First-principles data

Calculations on Sc₂HfN (P6₃/mmc) with r²SCAN yield a calculated electronic band gap of 0.00 eV.
Calculations on Cs2BiReO6 (P3m1) with HSE06 yield a calculated electronic band gap of 3.96 eV.
Calculations on LaBiO₂Te (Cmcm) (start: r²SCAN) with GW (G0W0@r2SCAN) yield a calculated electronic band gap of 1.96 eV.
With HSE06, we obtain for K₂MgF₄ (I4/mmm) a calculated electronic band gap of 8.73 eV.
Calculations on LiBiS₂ (I4₁/amd) with HSE06 with spin-orbit coupling yield a calculated electronic band gap of 0.12 eV.
With PBE, we obtain for Ba₂PtBi₂ (Imm2) a calculated electronic band gap of 0.00 eV.
With r2SCAN+rVV10, we obtain for Zn₂SeCl₂ (P-4m2) a calculated electronic band gap of 2.35 eV.
Calculations on cubic CsK₂Sb with HSE06 yield a calculated electronic band gap of 1.61 eV. Experiment gives it a band gap of 1.0 eV (cubic, p-type photocathode).
Calculations on CaCdGe₂N₄ (I-4) with HSE06 yield a calculated electronic band gap of 2.65 eV.
Calculations on Li₂ThSb₂ (P-3m1) with HSE06 yield a calculated electronic band gap of 0.82 eV.
Calculations on YCuTe2 (P3m1) with HSE06 yield a calculated electronic band gap of 1.28 eV. When YCuTe2 (low-temperature trigonal, P-3m1) is measured, the band gap is 0.6 eV (ceramic).
Calculations on RbGeSiH (Pmn2₁) with G0W0 with spin-orbit coupling yield a calculated electronic band gap of 1.93 eV.
With HSE06, we obtain for InAl₄Sb₅ (Imm2) a calculated electronic band gap of 1.60 eV.
With HSE06, we obtain for Pb₂PoTe (R-3m) a calculated electronic band gap of 0.89 eV.
With HSE06, we obtain for Y₂Se₂S (Immm) a calculated electronic band gap of 1.85 eV.
With HSE06, we obtain for LuMg2SbO6 (R3) a calculated electronic band gap of 5.34 eV.